Calculated properties

Within r2SCAN, the point defect Fe_{Ta} in tantala (Ta2O5) in Cmmm (1 out of 8) is found to have a unit-cell parameter a of 3.821 angstrom, a unit-cell edge length b of 12.85 angstrom, a c of 3.815 angstrom, a ⟨dNN⟩ (dopant site, 6-fold coordination) of 1.865 angstrom and a per-atom volume change ΔV/V0 of -2.926 %.
Within HISS, the neutral point defect N_{i} in In6Al2N5P3 in Cm (32-atom supercell) is found to have a mean density of states in a window of roughly ±0.4 eV centred on EF of 0.077 states/eV per atom.
Within r2SCAN+rVV10+SOC, an isolated sheet of BiAs3S6 in P2_1/m (2-layer stack) is found to have an electron affinity (EA) of 4.48 eV.
Within LDA, LaCo4B4 (001) in P4_2/n (slab thickness = 7.5 Å) (remark: doubtful: it includes the strain energy of another functional's geometry) is found to have a surface energy γ of 2.81 J m⁻².
Within LDA, the neutral point defect V_{Co} in Mn2CoAl3 in P4/mmm (24-atom supercell) is found to have a mean density of states in a window of roughly ±0.4 eV centred on EF of 0.569 states/eV per atom, an electron spin polarization in an energy window around EF of -27.50 %, a total spin magnetic moment of the cell of 20.28 Bohr magnetons and a maximum local spin moment of 2.760 Bohr magnetons.
TaNb5Ru6 in Immm was studied in HSE06, where its mean density of states in a window of roughly ±0.4 eV centred on EF equals 0.517 states/eV per atom.
Within r2SCAN, CuHf2Bi3 in P-4m2 is found to have a unit-cell parameter a of 4.026 angstrom and a c of 8.715 angstrom.
Within PBEsol, the point defect Pb_{Al} (3-fold site) in Hf2Al2Si2C5 in R3m (1 out of 8) is found to have a substitution energy of 5.99 eV.
Sb substituting for Sn in Pb4SnS4Se in C2 (1 in 5) was studied in PET-OMAD-S (machine-learned potential), where its substitution energy equals 0.76 eV.
BaInAs in Pnma was studied in r2SCAN, where its formation energy per atom equals -1.01 eV atom⁻¹.
Within r2SCAN+rVV10, ZrNiAuAl (10-10) in P-3m1 (slab thickness = 14.7 Å) is found to have a WF of 3.89 eV.
The neutral point defect V_{Zr} (site 1 of 2) in Zr2TiGeO8 in P1 (36-atom supercell) was studied in HISS, where its calculated widest gap in the density of states around EF equals 3.509 eV, its calculated ε(lowest unoccupied) − ε(highest occupied) equals 3.509 eV, its total spin magnetic moment of the cell equals 4 Bohr magnetons and its maximum local spin moment equals 1.200 Bohr magnetons.
Ta substituting for Hf in HfTe2 in P63mc (1 in 8) was studied in r2SCAN+D3(BJ) (remark: doubtful), where its mean density of states in a window of roughly ±0.4 eV centred on EF equals 0.262 states/eV per atom.
The point defect Ga_{Sn} (site 2 of 2) in a sheet of HfSn2PtSe8 (1 out of 6) was studied in HSE06, where its calculated widest gap in the density of states around EF equals 1.393 eV and its calculated ε(lowest unoccupied) − ε(highest occupied) equals 0.000 eV.
Within r2SCAN, the neutral point defect Nb_{Mo} (next to 3 C and 3 N) in NbMo3C2N2 in P-6m2 (32-atom supercell) is found to have a mean density of states in a window of roughly ±0.4 eV centred on EF of 0.255 states/eV per atom.
Within PET-OMat-S (machine-learned potential), KSmTe2 in R-3m is found to have an atomic volume of 37.4 Å3/atom.
Y2ScGe2 in P4/mbm was studied in r2SCAN, where its unit-cell parameter a equals 7.331 angstrom, its c equals 4.265 angstrom, its calculated density equals 5.331 g/cm³, its mean nearest-neighbour distance equals 2.826 angstrom and its shortest interatomic distance equals 2.664 angstrom.
Zr4Al (110) in I4/m (slab thickness = 14.9 Å) was studied in r2SCAN, where its WF equals 3.35 eV.
An isolated sheet of In2SiS3 in P-1 (1L nanosheet) was studied in rVV10, where its electron affinity (EA) equals 2.98 eV.
Within MACE-MPA-0 (machine-learned potential), a neutral Co-on-In antisite (8-fold site) in CoAuIn3 in P3m1 (30-atom cell, from the pure elements) is found to have an energy of formation of 1.57 eV.
Within r2SCAN, the neutral point defect V_{Te} (site 2 of 5) in a sheet of BiSb3SeTe5 (20-atom supercell) (remark: doubtful) is found to have an electron affinity (EA) of 4.29 eV.
Within PBEsol, La4Cu2O (100) in I4/mmm (slab thickness = 7.4 Å) is found to have a calculated Eg of 0.00 eV.
Within LDA, L12 Fe3Pt in Pm-3m is found to have a mean density of states in a window of roughly ±0.4 eV centred on EF of 1.396 states/eV per atom, an electron spin polarization in an energy window around EF of -25.46 % and a maximum local spin moment of 2.598 Bohr magnetons. Measurements on Fe3Pt (Pm-3m) find an ordered moment of 2.7 μB (for Fe).
Within HSE06, the (11-20) surface of In3GaTe4 in R-3m (6.4 Å film) (remark: doubtful: it includes the strain energy of another functional's geometry) is found to have a surface energy γ of 0.26 J m⁻².